DFT results

Compound	Space group	Case	Theory	Calculated band gap [eV]	expt.
rhombohedral CrCl₃	-	2D form, number of layers: 1	HSE	4.04	CrCl3 (2D monolayer of edge-sharing CrCl6 octahedra, R-3): band gap = 2.68 eV (monolayer, film, 4.3 K, scanning tunnelling spectroscopy)
lanthanum gold zinc silicide La₂AuZnSi₂	P6̄m2	(112̄0) facet, thickness t = 10.6 Å	HSEsol	0.00	-
calcium gold antimonide CaAuSb	-	(101̄0)-cut slab, ~8 Å thick, outermost Au replaced by Hg	N12-SX	0.00	-
MgCoGa₂ intermetallic	-	(010)-cut slab, ~7 Å thick, indexed on the ordered crystal's axes	TM	0.00	-